rhombohedral sodium niobium nitride (NaNbN2) (space group R-3m)
functional: r2SCAN meta-GGA
E_f: -1.0 eV atom⁻¹

PbSbO2I (space group I4mm)
functional: HSE06+D3
V/N: 20 Å^3/atom

K2Dy4Cu4S9 (space group C2/m)
functional: HSE06 hybrid DFT
remark: 4f levels left out
calculated energy band gap: 1.7 eV

Ta5GaSn2 (space group I4/mcm), (100) surface
functional: r2SCAN meta-GGA
surface energy per unit area: 2.1 J/m²

monoclinic gold iridium selenide (AuIrSe4) (space group P2/m), (11-1) surface plane
functional: band alignment in G0W0 (on r2SCAN's bands)
ionization energy (G0W0): 6.03 eV
G0W0 electron affinity: 5.47 eV

monoclinic Nb3Mo7 intermetallic (space group C2/m)
functional: r2SCAN meta-GGA
density ρ: 9.71 g/cm³
E_hull (compound itself excluded from the hull): 6 meV atom⁻¹
E_coh: 5.97 eV atom⁻¹
DOS at the Fermi level: 0.47 per eV per atom

triclinic thallium molybdenum oxide (Tl4Mo5O17) (space group P-1)
functional: r2SCAN meta-GGA
bulk modulus B_0: 24 GPa

rhombohedral strontium titanate (SrTiO3) (space group R3c)
functional: HSE06 hybrid DFT
calculated energy band gap: 3.7 eV
experiment: SrTiO3 (perovskite): band gap 3.2 eV (approximate value)

tetragonal potassium indium telluride (KInTe2) (space group I4/mcm)
functional: HSE06 hybrid DFT
calculated min. direct gap: 1.99 eV
calculated energy gap including spin-orbit interaction: 1.57 eV

orthorhombic lanthanum platinum selenide (La4PtSe3) (space group Cmmm), neutral Pt vacancy defect, Pt-rich chemical potentials
functional: r2SCAN+rVV10
E_form: 2.8 eV

monoclinic lithium bismuth sulfide (LiBi3S5) (space group C2/m)
functional: r2SCAN meta-GGA
V/N: 24 Å^3/atom

tetragonal Sc2AuZn intermetallic (space group P4/mmm), (100) surface plane
functional: BEEF-vdW, on RPBE's structures
adsorption energy ΔE_H calculated with the BEEF-vdW functional: -0.78 eV
E_ads of CO (BEEF-vdW): -1.63 eV
hydrogen adsorption energy minus CO adsorption energy calculated with the BEEF-vdW functional: 0.85 eV

ZrCuGe (space group Pnma), (210) surface
functional: RPBE
ΔE_H (RPBE): -0.45 eV

La3TlO (space group Pm-3m)
functional: r2SCAN+rVV10
V/N: 26 Å^3/atom

tetragonal zirconium titanium germanide (ZrTi2Ge) (space group P42/n)
functional: r2SCAN meta-GGA
weighted surface energy of the Wulff shape: 1.827 J/m²
Wulff area ratio A_{hkl}/A_total for the dominant form: 24 %
equilibrium morphology flatness: 1
elongation of the equilibrium crystal shape: 1.04
sphericity (Wulff construction): 0.97
energy of formation for a particle 5 nanometres in size: -0.244 eV atom⁻¹

B2 TiCo, NSP calculation
functional: r2SCAN meta-GGA
E_f: -0.2 eV atom⁻¹
experiment: TiCo (Pm-3m): formation enthalpy -82.6 kJ/mol (298 K, direct synthesis calorimetry)